Task: estimate the HSE06 hybrid DFT result for MgCd3S3Se (space group Fmmm).
Answer: computed VBM–CBM gap 1.01 eV

Task: estimate the MACE-MPA-0 (machine-learned potential) result for TiNi6Bi (space group P4/mmm, tetragonal).
Answer: K_0 159 GPa

Task: estimate the r2SCAN+SOC result for Lu4ZrAg5 (space group P4/mmm) (+5.4% shear strain between [001] and [110]).
Answer: computed VBM–CBM gap 0.00 eV

Task: estimate the r2SCAN+D3(BJ) result for ZrPt2Se6 (space group C2/m, monoclinic).
Answer: conduction-band effective mass 0.60 m_e

Task: estimate the HSE06 hybrid DFT result for NiAs-type NbS (uniaxial strain ε = -0.75% along [11-20]).
Answer: V/N 15.2 Å³/atom
In the lab, unstrained NbS (P63/mmc) shows a volume of 15.42 Å³/atom (diffraction).

Task: estimate the r2SCAN+SOC result for Al2W2O7 (space group C2/m, monoclinic) (under 5 GPa).
Answer: D(E) averaged from about 0.4 eV below to about 0.4 eV above E_F 0.225 states/eV per atom

Task: estimate the DFT (PBEsol) result for Co5AgAl6 (space group Cmmm, orthorhombic).
Answer: D(E) averaged from about 0.4 eV below to about 0.4 eV above E_F 0.516 states/eV per atom, spin polarization around the Fermi energy 13.44 % and maximum spin magnetic moment on a single atom 0.455 μB

Task: estimate the DFT-LDA result for GaP (space group R-3m, rhombohedral) (+4.5% shear, axes [11-20] and [1-100]).
Answer: total energy per atom referenced to zero strain 7.188 meV/atom and shearing stress 2.584 GPa

Task: estimate the HSE06 hybrid DFT result for Ba3As2S8 (space group P-3m1, trigonal) ((0001) biaxial strain, ε_∥ = +1.5%, ε_⊥ = 0).
Answer: computed VBM–CBM gap 2.39 eV

Task: estimate the r2SCAN meta-GGA result for Au2In4Sn (space group I4mm) (-3.6% uniaxial strain along [001], other dimensions held).
Answer: D(E) averaged from about 0.2 eV below to about 0.2 eV above E_F 0.411 states/eV per atom, total energy per atom referenced to zero strain 8.198 meV/atom and uniaxial stress (tension positive) -3.186 GPa

Q: What does DFT-LDA give for Cu3InSnBi (space group R3) (remark: doubtful: it includes the strain energy of another functional's geometry)?
A: The E_f is 0.20 eV/atom.

Task: estimate the PET-OMat-S (machine-learned potential) result for Hg2Zn4SeTe5 (space group P3m1).
Answer: K_0 39 GPa